formula; symmetry; case; theory; remark; result; experiment
LuYNi4Si4; C2/m; +0.75% biaxial strain in the (001) plane; GGA-PBEsol; -; volume 14.5 Å³/atom; -
Ge3Sc2Se3Te3; C2/m; -0.8% uniaxial strain along [001]; GGA-PBE; -; volume 26.2 Å³/atom; -
ScPb2SbO6; P4/mmm; +3.6% biaxial strain in the (100) plane; GGA-PBE; -; calculated smallest direct gap 1.893 eV; -
Hf2W2AlC3; P-3m1; +1.5% biaxial strain in the (0001) plane; SevenNet-l3i5 (machine-learned potential); -; "energy relative to the unstrained cell 4.758 meV/atom; mean in-plane stress, positive in tension 3.799 GPa"; -
PdNi3Ge2Si2; Pm; -; GGA-PBE; -; "lattice constant a 5.397 Å; lattice constant b 3.445 Å; lattice constant c 5.908 Å; density 7.316 g/cm³; mean distance to the nearest neighbour 2.349 Å; β of the conventional cell 90.50 °"; -
InAlPSb; P-4m2; -; GGA-PBE; doubtful: the gap is so narrow that the bands may be inverted; mean electron mass 0.05 m_e; -
barium zirconate (BaZrO3); I4/m; -; LDA+U; -; calculated band gap 3.39 eV; BaZrO3 (Pm-3m): band gap 4.93 eV (powder, diffuse reflectance)
Sc2InGaS6; P-6m2; -; TPSS; -; volume 22.3 Å³/atom; -
CsCu3S2; P-3m1; -4.5% uniaxial strain along [1-100], other dimensions held; GGA-PBE; -; "hole mass (harmonic mean over directions) 0.651 m_e; energy relative to the unstrained cell 7.002 meV/atom; uniaxial stress, positive in tension -1.721 GPa"; -
SnSi3O8; C2; -; WC; doubtful: it includes the strain energy of another functional's geometry; energy of formation -2.41 eV/atom; -
Sr2HfRuO6; C2/m; +1.5% biaxial strain in the (001) plane; r²SCAN; -; volume 13.1 Å³/atom; -
Ba3SrZr2O8; Amm2; -; HSE06@PBE; -; calculated smallest direct gap 5.080 eV; -